DFT results

CaPdBN (space group P4/nmm) was studied in PBEsol, where its formation energy equals -0.99 eV/atom.
CrPt₄PdP (space group P4/mmm, tetragonal) was studied in PBEsol, where its lattice constant a equals 3.892 Å and its lattice constant c equals 6.791 Å.
In replacing Ge (next to 1 Ge and 3 Si) in Ge₃Si₇C₂ (space group P3m1, trigonal) (substitution level 1/12) was studied in PET-OMAD-S (machine-learned potential), where its substitution energy equals 1.45 eV.
A neutral H interstitial in CuP2 (space group P21/c) (24-atom cell) was studied in PBEsol, where its largest shift of a host atom equals 0.325 Å.
Within HSE06, GaAlNSb (0 1 0) (space group Cc, monoclinic) (thickness t = 11.2 Å) is found to have a surface energy of 0.58 J/m2.
A neutral Co-on-Ti antisite defect (site 1 of 2) in Ti₂Ir₂Co₂GaAl (space group P4̄m2, tetragonal) (supercell of 32 atoms) was studied in PBEsol, where its mean outward shift of the defect site's first shell of neighbours equals -0.026 Å and its largest shift of a host atom equals 0.035 Å.
Within r2SCAN+SOC, ZrCu₃ (0001) (space group P6₃/mmc, hexagonal) (thickness t = 4.2 Å) is found to have a surface energy of 1.81 J/m2.
Within WC, a neutral vacant Ni site (site 1 of 5) in LaScNi₁₀ (space group Pmmm, orthorhombic) (24-atom simulation cell, with respect to the elemental phases) (remark: doubtful: it includes the strain energy of another functional's geometry) is found to have a formation energy of 2.06 eV.
Within r²SCAN, Y₃AuZn₂Ga₃ (space group P6̄2m, hexagonal) is found to have a formation energy of -0.67 eV/atom.
P replacing C (site 3 of 5) in TiSi₄C₅ (space group Cm, monoclinic) (10% P substitution) was studied in HSE06, where its theoretical widest gap near the Fermi level equals 1.785 eV and its theoretical gap between filled and empty levels equals 0.000 eV.
Within PBEsol, a neutral O vacancy (2-fold site) in MnCu2O5 (space group C2/m) (32-atom cell) (remark: doubtful: two programs disagree under PBEsol) is found to have a largest spin moment on one atom of 1.755 μB.
The (010) surface of Li3SbNi2O6 (space group C2/m) (8.9 Å film) was studied in LDA+U (remark: doubtful: it includes the strain energy of another functional's geometry), where its surface energy equals 1.64 J/m2.
Experiment gives ZnP2 (P21/c) a hole mass of 4.27 m_e (along a, exciton reflectivity and transmission spectra). Experiment gives ZnP2 (P41212) a shear modulus of 39.3 GPa (single crystal, ultrasonic velocities). ZnP2 (space group Pna21) was studied in PBEsol+D3(BJ), where its hole mass (harmonic mean over directions) equals 0.376 m_e, its shear modulus (Hill average) equals 45.32 GPa, its Young's modulus (Hill average) equals 115.3 GPa, its Poisson's ratio (Hill average) equals 0.272 and its longitudinal speed of sound in a polycrystal equals 6.204 km/s.
PtNiAl₃ (space group P3m1, trigonal) was studied in r²SCAN, where its density of states within about 0.4 eV of the Fermi level equals 0.221 states/eV per atom.
Within r2SCAN+rVV10, a sheet of CdSn2O2Br2 (space group C2/m) (3 layers) is found to have a cleavage energy of 0.30 J/m2.
Within r2SCAN-L, the (100) surface of Tl5Br4I (space group C2/m) (20.3 Å film) is found to have a theoretical band gap of 2.56 eV.